Crystal & Space group & Case & observed & Theory & Result \\
\hline
MgMnO$_{3}$ & #148 & - & ordered moment 2.527 μB (for Mn, 3 K, powder neutron diffraction) & HSE & computed widest gap near the Fermi level 4.104 eV; computed gap between filled and empty levels 4.104 eV; largest spin moment on one atom 2.929 μB \\
α-Bi2SeO5 & Aem2 & neutral O vacancy (site 5 of 6), 32-atom cell & - & B3LYP & computed widest gap near the Fermi level 3.180 eV; computed gap between filled and empty levels 3.180 eV \\